1. GdPt2 (Fd-3m): DFT-HSE06 site-resolved spin magnetic moment of Gd 7.09 Bohr magnetons
2. Cd1 Cs1 Gd1 Se3 (Cmcm, No. 63): r2SCAN0 site-resolved spin magnetic moment of Gd 7.04 Bohr magnetons
3. gadolinium monosilicide (GdSi) (Pnma, No. 62): revPBE+D3 site-resolved spin magnetic moment of Gd 7.04 Bohr magnetons
4. Ba2GdInTe5 (Cmc21): r2SCAN0 site-resolved spin magnetic moment of Gd 7.07 Bohr magnetons
5. Ba3 Gd2 P4 S16 (Pbcn, No. 60): DFT-PBE site-resolved spin magnetic moment of Gd 6.89 Bohr magnetons
6. GdN (Fm-3m): rVV10 site-resolved spin magnetic moment of Gd 6.86 Bohr magnetons [experiment: GdN (Fm-3m): ordered moment 7 μB (film, 79.4 nm, for Gd, SQUID saturation magnetisation)]
7. gadolinium iron borate (GdFe₃(BO₃)₄) (R32, No. 155): revPBE site-resolved spin magnetic moment of Gd 6.83 Bohr magnetons, site-resolved spin magnetic moment of Fe 3.82 Bohr magnetons
8. GdPd (Cmcm): r2SCAN+rVV10 site-resolved spin magnetic moment of Gd 7.13 Bohr magnetons
9. orthorhombic gadolinium aluminate: optB88-vdW site-resolved spin magnetic moment of Gd 6.80 Bohr magnetons [experiment: ordered moment 6.1 μB (for Gd, below 0.83 of the Néel temperature, neutron diffraction)]
10. GdVO4 (I41/amd): revPBE+D3 site-resolved spin magnetic moment of Gd 6.82 Bohr magnetons
11. Gd1 H2 N1 O5 (P2₁, No. 4): revPBE+D3 site-resolved spin magnetic moment of Gd 6.84 Bohr magnetons
12. Gd1 Pt1 (Pnma, No. 62): BEEF-vdW site-resolved spin magnetic moment of Gd 6.97 Bohr magnetons
13. gadolinium cuprate (Gd₂CuO₄) (I4/mmm, No. 139): r2SCAN+rVV10 site-resolved spin magnetic moment of Gd 6.84 Bohr magnetons, site-resolved spin magnetic moment of Cu 0.48 Bohr magnetons
14. rock-salt gadolinium arsenide: PBE+D3 site-resolved spin magnetic moment of Gd 6.94 Bohr magnetons
15. hcp Gd (P63/mmc): DFT-r2SCAN site-resolved spin magnetic moment of Gd 7.58 Bohr magnetons [experiment: ordered moment 6.44 μB (single crystal, for Gd, local 4f moment by spin density integration, below saturation at unstated measurement temperature, excludes conduction electron polarization, polarized neutron diffraction)]
16. B3 Cd4 Gd1 O10 (Cm, No. 8): DFT-r2SCAN site-resolved spin magnetic moment of Gd 6.84 Bohr magnetons